Calculations on CIN (R3m) (at 1 GPa) with HSE06+D3 yield a cell volume per atom of 24.6 Å³/atom.
With GGA-PBEsol, we obtain for Nb4AlC3 MAX phase a cell volume per atom of 12.7 Å³/atom.
With LDA, we obtain for InAl4N2As3 (I-4m2) a cell volume per atom of 17.2 Å³/atom.
In experiments on unstrained C10H4N2S2 (P21/c), the volume is 12.86 Å³/atom (293 K, diffraction). With HSE06+D3(BJ), we obtain for C10H4N2S2 (P21/c) (+2% biaxial strain in the (010) plane) a cell volume per atom of 12.6 Å³/atom.
Experimentally, C18H10F2N2O4 (P-1) at ambient pressure has a volume of 10.92 Å³/atom (293 K, diffraction). With LDA, we obtain for C18H10F2N2O4 (P-1) (at 1 GPa) a cell volume per atom of 8.9 Å³/atom.
With HSE06+D3, we obtain for ZrTi3S8 (C2/m) a cell volume per atom of 20.9 Å³/atom.
With r²SCAN, we obtain for CaAg2SnS4 (I222) a cell volume per atom of 23.7 Å³/atom.
With r²SCAN+rVV10, we obtain for C10ZnMn2O10 (P-1) a cell volume per atom of 14.2 Å³/atom.